With r2SCAN+rVV10, we obtain for Cu2Rb2SiSe4 [No. 21] a theoretical bandgap of 1.57 eV.
With r2SCAN meta-GGA, we obtain for IrSbP [No. 14] a crystallographic density Dx of 10.23 g/cm³, an energy above the lowest-energy combination of other phases of -11 meV atom⁻¹ and an E_coh of 4.98 eV/atom.
With r2SCAN meta-GGA, we obtain for Cs2Sr2C3O9 [No. 199] a crystallographic density Dx of 4.05 g/cm³, an energy above the lowest-energy combination of other phases of 2 meV atom⁻¹ and an E_coh of 5.58 eV/atom.
Calculations on BiSbCl4 [No. 4] with r2SCAN+rVV10 yield a crystallographic density Dx of 4.44 g/cm³ and an E_coh of 2.70 eV/atom.
With r2SCAN meta-GGA, we obtain for IrKH4 [No. 123] a formation energy of -0.17 eV/atom.
Calculations on CaN6 [No. 68] with HSE06 hybrid DFT yield a theoretical bandgap of 4.26 eV.
With a calculation of effective masses (r2SCAN on HSE06's structure, without spin-orbit coupling), we obtain for TiCaN2 [No. 129] an average hole effective mass (r2SCAN) of 0.59 m_e, a conduction-band density of states effective mass of 1.12 m_e, a m*e along the lightest axis of 0.23 m_e, an energy separation to the next conduction band at the CBM of 1.72 eV, a DOS effective mass md* for holes of 1.26 m_e and a smallest principal effective mass of holes of 0.44 m_e.
Calculations on InI2Cl [No. 139] with r2SCAN+rVV10 yield a theoretical smallest valence-to-conduction band separation at the same k-point of 0.91 eV.
Calculations on YCaTe2 [No. 166] with r2SCAN+rVV10 yield a volume per atom of 30.1 Å³/atom.
Calculations on Pt2Mg2B [No. 127] with DFT (PBEsol) yield a crystallographic density Dx of 10.07 g/cm³ and a N(EF) of 0.29 per eV per atom.
Calculations on SnRb2P2 [No. 72] with r2SCAN meta-GGA yield a crystallographic density Dx of 3.41 g/cm³, an energy above the lowest-energy combination of other phases of 8 meV atom⁻¹ and an E_coh of 2.79 eV/atom.
With r2SCAN+rVV10, we obtain for GaInSe2 [No. 186] a theoretical bandgap of 0.84 eV.
Calculations on TcSc3 [No. 123] with r2SCAN meta-GGA yield a formation energy of -0.09 eV/atom.
Calculations on Sc4CI5 [C2/m] with r2SCAN meta-GGA yield a mean interband contribution to Im ε between 800 and 2500 nm of 4.0, a spectrally averaged (700–1350 nm) volume-normalised absorption of a small nanosphere in water of 7.7 μm² per μm³ and a spectrally averaged (400–700 nm) volume-normalised absorption of a small nanosphere in water of 8.9 μm² per μm³.
With r2SCAN+rVV10, we obtain for ScTl2LiCl6 [No. 225] a crystallographic density Dx of 4.58 g/cm³, an energy above the lowest-energy combination of other phases of -9 meV atom⁻¹ and an E_coh of 3.80 eV/atom. Measurements on ScTl2LiCl6 (phase not stated) find a density of 4.43 g/cm³ (single crystal, undoped).
With r2SCAN meta-GGA, we obtain for InAg4Y [No. 216] a volume per atom of 20.0 Å³/atom.
Calculations on HfScN2 [No. 166] with r2SCAN meta-GGA yield a smallest principal plasma frequency ħω_p of 6.77 eV, a flat-surface solar absorptance of 24 %, a −ε1/ε2 at 633 nm of 6.94, a reflectance at 633 nm of 90 %, a visible light transmittance of a film 10 nm thick of 90 % and a reflectance contrast between polarisations at 633 nm of 2 points.
With HSE06 hybrid DFT, we obtain for ZnIn2Se4 [R3m] a theoretical smallest valence-to-conduction band separation at the same k-point of 0.73 eV. In the lab, ZnIn2Se4 (alloy, I-42m) shows a smallest direct gap of 1.82 eV.
With r2SCAN meta-GGA, we obtain for Al2K2Sb2O7 [No. 166] a theoretical smallest valence-to-conduction band separation at the same k-point of 4.22 eV.
With r2SCAN with independent particles and r2SCAN's gap, at long wavelengths, we obtain for Zn2Ba2As2O [No. 187] a static birefringence Δn (IPA) of 0.593 and a zero-frequency IPA refractive index n(0) of 3.13.
With r2SCAN+rVV10, we obtain for Hf3Ni3Sb4 [I-43d] a crystallographic density Dx of 10.88 g/cm³, an energy above the lowest-energy combination of other phases of 26 meV atom⁻¹ and an E_coh of 5.23 eV/atom.
Calculations on PaLaN2Se [No. 38] with r2SCAN meta-GGA yield a formation energy of -2.09 eV/atom.
Calculations on GaIr2Mg [No. 225] with r2SCAN meta-GGA yield a phonon-limited resistivity at 300 K along the most conductive direction (r2SCAN) of 2.78 micro-ohm cm, a ratio of the largest to the smallest principal resistivity calculated with r2SCAN of 1, an electrical resistivity due to phonon scattering at 77 K, calculated with Ziman's formula and the r2SCAN functional of 0.49 micro-ohm cm, a temperature coefficient of the phonon-limited resistivity at 300 K in r2SCAN of 0.36 % per K, a Drude mean free time of electrons at 300 K from the r2SCAN functional of 35.4 fs and a Drude plasma frequency calculated with r2SCAN of 7.05 eV.
With r2SCAN+rVV10, we obtain for Ba2GeSe4 [P21/m] a formation energy of -1.60 eV/atom.
Calculations on B2O3 [No. 43] with r2SCAN meta-GGA yield a low-frequency dielectric constant of 3.9. Experimentally, B2O3 (amorphous) has a static permittivity of 3.2 (trace sodium oxide impurity).
Calculations on BeZnSi [F-43m] with r2SCAN meta-GGA yield a volume per atom of 14.5 Å³/atom.
Calculations on Sr2N [No. 164] with DFT (PBEsol) yield a formation energy of -0.63 eV/atom.
Calculations on AlPtGe [No. 216] with r2SCAN, from the optical spectrum yield a free-carrier plasma frequency ωp of 6.89 eV.
With r2SCAN meta-GGA, we obtain for Hg6LuEr2 [No. 164] a volume per atom of 23.4 Å³/atom.
Calculations on LaAuGa [I41md] with r2SCAN meta-GGA yield a volume per atom of 24.6 Å³/atom.
Calculations on AlCuLu [No. 189] with r2SCAN, for the best-conducting or the mean polarisation yield a ħω_p of the lowest plasmon (most conductive polarisation or polarisation average) of 15.00 eV.
Calculations on YIr2BeSi [I4mm] with linear response in PBEsol yield a dimensionless e-ph coupling constant of 0.34.